Formula & Symmetry & System & Functional & Remark & Result & observed \\
\hline
Ga$_4$B$_2$As$_3$Sb$_3$ & P3m1, no. 156 & +1% biaxial strain in the (0001) plane & MACE-MPA-0 (machine-learned potential) & - & lowest optical phonon at the zone centre (negative if imaginary) 29.04 cm⁻¹ & - \\
zinc-blende cadmium(II) selenide & - & +1.5% uniaxial strain along [110] & HSE & - & computed band gap 1.4 eV & unstrained CdSe (zincblende, F-43m): band gap 1.67 eV \\
LiPdIn$_2$ & Fm$\bar{3}$m, no. 225 & - & PET-OMAD-S (machine-learned potential) & - & longitudinal speed of sound in a polycrystal 3.694 km/s; transverse speed of sound in a polycrystal 1.769 km/s; elastic Debye temperature 229.1 K & - \\
tolovkite (IrSbS) & P2$_1$3, no. 198 & - & SCAN & - & computed smallest direct gap 1.813 eV & - \\
WGeSi & P4/mmm, no. 123 & - & LAK & - & energy of formation 0.0 eV/atom & - \\
LiHfIrSn & F$\bar{4}$3m, no. 216 & - & HSE12 & - & computed smallest direct gap 3.162 eV & - \\
Hf$_2$SnS$_6$ & P$\bar{3}$m1, no. 164 & - & rVV10 & - & computed band gap 0.9 eV & - \\
Cs2SbOF5 & I4mm & - & SevenNet-l3i5 (machine-learned potential) & without LO-TO splitting & top optical phonon 774 cm-1 & - \\
InAlB2N4 & Pm & - & GGA-PBEsol & - & volume 9 Å³/atom & - \\
chalcopyrite CuInS2 & I-42d & -3% biaxial strain in the (100) plane & WC & - & energy relative to the unstrained cell 9.277 meV/atom; mean in-plane stress, positive in tension -2.337 GPa & - \\
RuIr$_3$ & I4/mmm, no. 139 & - & GGA-PBEsol & - & density of states within about 0.2 eV of the Fermi level 0.917 states/eV per atom; mean Fermi velocity 6.633 10⁵ m/s; Drude plasma energy (mean over directions) 10.05 eV; Drude plasma energy (in the basal plane) 10.10 eV; Drude plasma energy (along c) 9.929 eV; resistivity times mean free path, ρλ (mean over directions) 3.930 10⁻¹⁶ Ω m² & - \\
InGaSb$_2$ & P$\bar{4}$m2, no. 115 & - & PET-OMat-S (machine-learned potential) & without LO-TO splitting & top optical phonon 199 cm-1 & - \\
MnP-type vanadium(II) sulfide & - & +2.25% shear strain between [001] and [100] & PET-OMAD-S (machine-learned potential) & - & energy relative to the unstrained cell 3.119 meV/atom; shear stress 3.424 GPa & - \\
GaAl$_5$As$_6$ & C222, no. 21 & on the lattice of GaAl5P6 & M08-HX & - & computed band gap 3.8 eV & - \\
Ba$_3$Lu$_4$O$_9$ & R32, no. 155 & - & r²SCAN+D3(BJ) & - & volume 16 Å³/atom & Ba3Lu4O9 (R3): volume 16.24 Å³/atom (diffraction) \\
Ga$_3$SeS & P2/m, no. 10 & - & SevenNet-0 (machine-learned potential) & doubtful: it relaxed to a cell whose proportions differ from the given one's by over 8% & lowest optical phonon at the zone centre (negative if imaginary) -27.31 cm⁻¹ & - \\
CaAl$_2$SnO$_6$ & R3, no. 146 & - & r²SCAN0+SOC & - & computed band gap 5.4 eV & - \\
MgAu$_2$GeO$_4$ & I$\bar{4}$, no. 82 & - & MS2 & - & density of states within about 0.2 eV of the Fermi level 0.401 states/eV per atom & - \\
Cd$_2$SeTe & P3m1, no. 156 & - & r²SCAN & - & volume 32 Å³/atom & - \\
trilithium nitride & Pm$\bar{3}$m, no. 221 & - & r²SCAN & - & volume 14 Å³/atom & Li3N (P6/mmm): volume 11.36 Å³/atom (diffraction) \\
Ag$_2$GeS$_3$ & Cc, no. 9 & - & MGGAC & - & computed smallest direct gap 1.362 eV & Ag2GeS3 (Cmc21): smallest direct gap 2.13 eV (powder, UV-vis diffuse reflectance) \\
MgLuPdAg & F-43m & - & r²SCAN & - & volume 19 Å³/atom & - \\
SnSi$_2$Ge$_2$ & Cm, no. 8 & - & SCAN & doubtful: it includes the strain energy of another functional's geometry & energy of formation 0.1 eV/atom & - \\
In6PAs4Sb & Pmm2 & - & OFR2 & - & energy of formation -0.3 eV/atom & - \\